Q: What does r2SCAN give for CoSn₃ [P2₁/m]?
A: The volume is 22.0 Å³ per atom.

As measured, ErAgGe (P-62m) has a volume of 20.01 Å³/atom (diffraction).
Q: What does r2SCAN give for ErAgGe [P-62m]?
A: The volume is 20.1 Å³ per atom.